[RPBE] fluorite-type CoSi2 (#225), -2% biaxial strain parallel to (001): lowest zone-center optical phonon frequency (negative if imaginary) = 311.9 cm⁻¹
[PET-OMAD-S (machine-learned potential)] LuAsO4 (#141): average volume per atom = 13.1 A^3/atom [measured: volume = 12.53 Å³/atom (diffraction)]
[MACE-MPA-0 (machine-learned potential)] SnZrO3 (Pm-3m): shear modulus (VRH average) = 58.06 GPa, E_VRH = 155.3 GPa, second-order elastic constant C11 = 285.1 GPa, second-order elastic constant C12 = 95.64 GPa, second-order elastic constant C44 = 41.37 GPa, VRH Poisson's ratio = 0.337
[r²SCAN+D4] ordered Al0.75Ga0.25P (#215), +1.6% biaxial strain parallel to (111): CBM effective mass = 0.44 m0